Computed values

PET-MAD-S 1.6 (machine-learned potential) run on AgCaAs (P6̄2m), -0.8% biaxial strain in the (0001) plane (remark: without LO-TO splitting) finished: maximum zone-center phonon frequency (no LO-TO splitting) = 243 cm-1
GGA-PBE run on face-centered cubic cobalt metal finished: D(E) averaged from about 0.2 eV below to about 0.2 eV above EF = 1.191 states/eV per atom, average Fermi velocity = 3.676 10⁵ m/s, spin polarization around the Fermi energy = -74.49 %, arithmetic mean of the Voigt and Reuss shear moduli = 99.89 GPa, E_Hill = 258.7 GPa, C11 = 287.9 GPa [experimental value: Young's modulus = 199.7 GPa (β (fcc), 298 K), C11 = 225 GPa (298 K); Co (P63/mmc): shear modulus = 75 GPa]